Simulation summary

MgGa2Te4 (R-3m) was studied in the study of doping limits (r2SCAN+rVV10, against HSE06's band edges), where its E_pin(p-type) − E_VBM equals -0.11 eV and its n-type doping limit below the CBM equals 0.10 eV.
Zr2VMnGe2 (P-4m2) was studied in r²SCAN, where its formation energy per atom equals -0.72 eV per atom.
The (110) surface of Cr5B4 (P4_2/mmc) (no spin) was studied in PBEsol, where its surface energy γ equals 3.35 J/m².
KLi8CuCo5Si5O20 (Pc) was studied in r2SCAN+U, where its atomic volume equals 11.0 Å³/atom.
Within r²SCAN, KZr2O2N (P6_3/mmc) is found to have an atomic volume of 13.8 Å³/atom.
The (116) surface of ZrCo2Al5 (I4/mmm) was studied in r²SCAN, where its surface energy γ equals 1.92 J/m².
Within HSEsol, In17TaSb6S36 (Pm) is found to have a total magnetic moment per atom of 0.00 μB per atom.
Within r²SCAN, La7PdTa7MoO32 (P1) is found to have a formation energy per atom of -3.24 eV per atom.
Within r2SCANh, YBi22CuAl8O48 (Pm) is found to have a formation energy per atom of -1.75 eV per atom.
cadmium silicon phosphide (CdSiP2) (Pna2_1) was studied in HSE06, where its calculated minimum direct energy gap equals 2.42 eV and its calculated band-gap energy (incl. SOC) equals 2.31 eV. Experiment gives CdSiP2 (I-42d) a band gap of 2.2 eV. Experiment gives CdSiP2 (chalcopyrite, I-42d) a smallest direct gap of 2.71 eV (90 K, thermoreflectance).
SbTe2 (C2/m) was studied in r2SCAN+rVV10, where its atomic volume equals 33.2 Å³/atom.
Within HSE06, LiSc2I2Br (I4/mmm) is found to have a calculated minimum direct energy gap of 1.41 eV.
TaMnGa2Al4 (P4/mmm) was studied in r²SCAN, where its D_calc equals 6.71 g/cm^3, its energy relative to the most stable decomposition products equals 30 meV/atom, its E_coh equals 4.15 eV per atom and its total density of states (TDOS) at E_F equals 0.18 per eV per atom.
Neutral V_O in CsNbTeO6 (Ima2) was studied in r²SCAN, where its total magnetic moment difference (cell with one vacancy minus perfect cell) equals 0.00 Bohr magnetons.
Within r²SCAN, CuAlTeS (Cc) is found to have a formation energy per atom of -0.65 eV per atom.
Hg3ZnTe4 (I-42m) was studied in r2SCAN+rVV10, where its calculated VBM–CBM gap equals 0.00 eV.